First-principles data

compound & space group & case & theory & remark & result & expt. \\
\hline
ReTe2Cl12 & #2 & uniaxial [001] strain of -2.4% & rev-vdW-DF2 & - & volume 26 Å³/atom & unstrained ReTe2Cl12 (R-3): volume 28.20 Å³/atom (diffraction) \\
Co & Fm-3m & - & EAM (force field) & - & energy relative to the Pm-3n structure -157.8 meV/atom & - \\
MgZnSi2O6 & #156 & - & MACE-MPA-0 (machine-learned potential) & without LO-TO splitting & highest zone-center phonon frequency 995 cm-1 & - \\
Ga2HfO5 & Cmcm & - & revTPSS & doubtful: it includes the strain energy of another functional's geometry & formation energy -2.4 eV/atom & - \\